First-principles data

hexagonal samarium(III) oxide (P-3m1, no. 164) | r2SCAN (remark: without LO-TO splitting) | ω_max(Γ) 482 cm^-1; vs expt.: Sm2O3 (Ia-3): highest zone-centre phonon = 554 cm⁻¹ (powder, Raman)
anatase hafnium dioxide, temperature: 600 K | r2SCAN | a-axis κ_ph within one 100 nm crystallite 7.3 W m-1 K-1 | single-grain lattice thermal conductivity κ_l (b axis, 100 nm grain) 7.3 W m-1 K-1 | lattice thermal conductivity along the c axis within a single 100 nm grain 3.2 W m-1 K-1
gamma-Hf(H2PO4)(PO4)·2H2O | r²SCAN+rVV10 and r²SCAN | main Raman peak position 3383 cm^-1 | percentage contribution of the strongest mode to the total integrated Raman intensity 11 | Raman efficiency of the strongest peak 31 ×10⁻⁹ per cm per sr | Raman efficiency summed over all modes 270 ×10⁻⁹ per cm per sr | average high-frequency dielectric constant ε_∞ 2.46
C12H12Br2CdN2O2 (P-1, no. 2), mobile electrons | HSE06 with spin–orbit coupling | thermoelectric power at 900 K and a carrier density of 1e+18 cm⁻³ -704 μV/K | thermoelectric power at 900 K and a carrier density of 1e+19 cm⁻³ -505 μV/K | thermoelectric power at 900 K and a carrier density of 1e+20 cm⁻³ -306 μV/K | thermoelectric power at 900 K and a carrier density of 1e+21 cm⁻³ -103 μV/K